r2SCAN meta-GGA run on Ni6SiO8 (Fm-3m) finished: average volume per atom = 9.4 Å³ per atom
r²SCAN+U+rVV10 run on delafossite CuGaO2 (R-3m) finished: average volume per atom = 10.8 Å³ per atom; vs observed: volume 11.32 Å³/atom (diffraction)
r2SCAN meta-GGA run on LaDyO3 (P3m1) finished: average volume per atom = 15.0 Å³ per atom
r2SCAN meta-GGA run on Mn3FeAs4 (P-3m1) finished: average volume per atom = 17.0 Å³ per atom
HSE06 hybrid DFT run on Ga3AlN4 (P-43m) finished: average volume per atom = 11.1 Å³ per atom
r2SCAN meta-GGA run on ScHf2Ir2PtSnBiTe (Imm2) finished: average volume per atom = 21.5 Å³ per atom
r2SCAN meta-GGA run on Cu2MgO4 (Pca2_1) finished: average volume per atom = 10.0 Å³ per atom
r2SCAN meta-GGA run on VFe9Co2Si4 (Cmmm) finished: average volume per atom = 11.0 Å³ per atom
r²SCANh run on 27R-SiC (R3m) finished: average volume per atom = 10.3 Å³ per atom; vs observed: volume 10.34 Å³/atom (27-layer polytype, diffraction)
r2SCAN meta-GGA run on Co3Zn (Pm-3m) finished: average volume per atom = 11.4 Å³ per atom
rev-vdW-DF2 run on Pb3BiAuSeS4 (Cm) finished: average volume per atom = 26.9 Å³ per atom
r2SCAN meta-GGA run on Pt2Ga2Al (P3m1) finished: average volume per atom = 16.2 Å³ per atom
r2SCAN meta-GGA run on Pb4Cu2Se5 (C2/m) finished: average volume per atom = 25.7 Å³ per atom
r2SCAN meta-GGA run on CdSiO3 (C2/c) finished: average volume per atom = 12.2 Å³ per atom; vs observed: CdSiO3 (P21/c): volume 12.62 Å³/atom (293 K, diffraction)
r2SCAN meta-GGA run on KBa3Hf2Nb2O12 (P-4m2) finished: average volume per atom = 13.9 Å³ per atom
rev-vdW-DF2 run on CuAs2Te2 (R-3m) finished: average volume per atom = 24.0 Å³ per atom
r²SCAN+rVV10 run on ordered GaTiTa0.5Nb0.5O6 (Cmm2) finished: average volume per atom = 10.6 Å³ per atom
r²SCAN+rVV10 run on CuBe4N3 (R-3m) finished: average volume per atom = 7.7 Å³ per atom
r²SCAN+rVV10 run on ordered Zn6Ga0.5Al1.5Sb4Te5 (P1) finished: average volume per atom = 29.2 Å³ per atom
r2SCAN meta-GGA run on D019 Co3Pt finished: average volume per atom = 12.0 Å³ per atom
r2SCAN meta-GGA run on FeCo7 (Fm-3m) finished: average volume per atom = 10.9 Å³ per atom
r²SCAN+rVV10 run on MgPdO3 (C2/m) finished: average volume per atom = 11.2 Å³ per atom
r2SCAN meta-GGA run on Sr3Ti3O8 (Cmmm) finished: average volume per atom = 12.8 Å³ per atom
r²SCAN+U run on Ca4CrV3O12 (P-1) finished: average volume per atom = 10.7 Å³ per atom